First-principles data

Measurements on As2Zn3 (Pn-3m) find a volume of 19.61 Å³/atom (diffraction). r2SCAN+rVV10 predicts that As2Zn3 (space group P6_3mc, #186) (no spin) has a volume of 20.0 Å³/atom. DFT-r2SCAN predicts that La2NaO11Sb3 (space group Pn-3, #201) has a mass density of 6.35 g/cm^3, a ΔE vs. competing phases of 53 meV per atom and an atomization energy per atom of 5.11 eV/atom. DFT-HSE06 gives H4LiNa2Rh (space group Cmcm, #63) a calculated band-gap energy of 1.45 eV. DFT-r2SCAN gives Ba3La2Sb4 (space group P212121) a magnetic moment per atom of 0.00 μB per atom. DFT-r2SCAN gives Sc2TaNiOs4B2 (space group P4/mbm) an incompressibility of 253 GPa. r2SCAN+rVV10 predicts that As2SeY2Zn (space group R-3m, #166) has a volume of 24.3 Å³/atom. r2SCAN+rVV10 predicts that BiMnSi2 (space group C2/m, #12) has a magnetic moment per atom of 0.00 μB per atom. DFT-r2SCAN predicts that BOs8Zr (space group P-31m, #162) has a mass density of 19.26 g/cm^3, a ΔE vs. competing phases of 280 meV per atom, an atomization energy per atom of 7.56 eV/atom and a Fermi-level density of states of 0.81 per eV per atom.